Simulation summary

AlCd2AgTe4 in I-42m, (001) biaxial strain, ε = +3% by PET-OMAD-S (machine-learned potential) (remark: without LO-TO splitting) → highest phonon wavenumber at q = 0 (without LO–TO splitting) 295 1/cm
Ge3S2BrCl in Cm by DFT (PBEsol) (remark: without LO-TO splitting) → highest phonon wavenumber at q = 0 (without LO–TO splitting) 274 1/cm
SnCaO2S in P4mm by DFT (PBEsol) (remark: without LO-TO splitting) → highest phonon wavenumber at q = 0 (without LO–TO splitting) 569 1/cm
LaGaAl3 in I4mm by HSE06 hybrid DFT (remark: without LO-TO splitting) → highest phonon wavenumber at q = 0 (without LO–TO splitting) 346 1/cm
Ge3Si in Pmma by BLYP (remark: without LO-TO splitting) → highest phonon wavenumber at q = 0 (without LO–TO splitting) 363 1/cm
Cu4PtTi in F-43m by DFT (PBEsol) (remark: without LO-TO splitting) → highest phonon wavenumber at q = 0 (without LO–TO splitting) 393 1/cm
Sn5Se4Te in R-3m, fixed Pb5Se4Te cell by DFT (PBEsol) (remark: without LO-TO splitting) → highest phonon wavenumber at q = 0 (without LO–TO splitting) 136 1/cm
Ru2Sc3Si in P4/mmm by DFT (PBEsol) (remark: without LO-TO splitting) → highest phonon wavenumber at q = 0 (without LO–TO splitting) 335 1/cm
Pd5TlAs in P4/mmm, fixed CdPd5As cell by r2SCAN meta-GGA (remark: without LO-TO splitting) → highest phonon wavenumber at q = 0 (without LO–TO splitting) 239 1/cm
AuRb2Br3Cl in Amm2 by HSE06 hybrid DFT (remark: without LO-TO splitting) → highest phonon wavenumber at q = 0 (without LO–TO splitting) 234 1/cm
Sn3Mo2Si in Fmm2 by PET-OMat-S (machine-learned potential) (remark: without LO-TO splitting) → highest phonon wavenumber at q = 0 (without LO–TO splitting) 244 1/cm
Li2Ca2SeTeF2 in P4mm by r2SCAN meta-GGA (remark: without LO-TO splitting) → highest phonon wavenumber at q = 0 (without LO–TO splitting) 434 1/cm
K2TeO4 in I4/mmm by SevenNet-l3i5 (machine-learned potential) (remark: without LO-TO splitting) → highest phonon wavenumber at q = 0 (without LO–TO splitting) 681 1/cm
BaSr2MgO in P4/mmm by WC (remark: without LO-TO splitting) → highest phonon wavenumber at q = 0 (without LO–TO splitting) 228 1/cm
SnSiGe2 in P3m1 by SG4 (remark: without LO-TO splitting) → highest phonon wavenumber at q = 0 (without LO–TO splitting) 387 1/cm
ZnPtV6 in Pm-3 by DFT (PBEsol) (remark: without LO-TO splitting) → highest phonon wavenumber at q = 0 (without LO–TO splitting) 289 1/cm
ScZnCoGa in F-43m by r2SCAN meta-GGA (remark: without LO-TO splitting) → highest phonon wavenumber at q = 0 (without LO–TO splitting) 278 1/cm
ScFrO2 in I-42d by PET-MAD-S 1.6+D3(BJ) (machine-learned potential) (remark: without LO-TO splitting) → highest phonon wavenumber at q = 0 (without LO–TO splitting) 776 1/cm
Ba3ZnO in Pm-3m, on the lattice of Ca3ZnO by HSE06 hybrid DFT (remark: without LO-TO splitting) → highest phonon wavenumber at q = 0 (without LO–TO splitting) 346 1/cm
Hg4MgS4Se in R3m by DFT (PBEsol) (remark: without LO-TO splitting) → highest phonon wavenumber at q = 0 (without LO–TO splitting) 348 1/cm
CuCd2Pt3 in P-3m1, fixed Pt3Ag2Cu cell by MACE-MPA-0 (machine-learned potential) (remark: without LO-TO splitting) → highest phonon wavenumber at q = 0 (without LO–TO splitting) 229 1/cm
α-Li2O, uniaxial strain ε = +3% along [001] by PET-OMAD-S (machine-learned potential) (remark: without LO-TO splitting) → highest phonon wavenumber at q = 0 (without LO–TO splitting) 537 1/cm [observed: unstrained Li2O (antifluorite, Fm-3m): highest zone-centre phonon 520 cm⁻¹ (powder, Raman spectroscopy)]
Hf2SnS6 in P-3m1 by PET-MAD-S 1.6+D3(BJ) (machine-learned potential) (remark: without LO-TO splitting) → highest phonon wavenumber at q = 0 (without LO–TO splitting) 369 1/cm
SnPb2Mg2S5 in R3m, uniaxial strain ε = +1.2% along [0001] by MACE-MPA-0 (machine-learned potential) (remark: without LO-TO splitting) → highest phonon wavenumber at q = 0 (without LO–TO splitting) 291 1/cm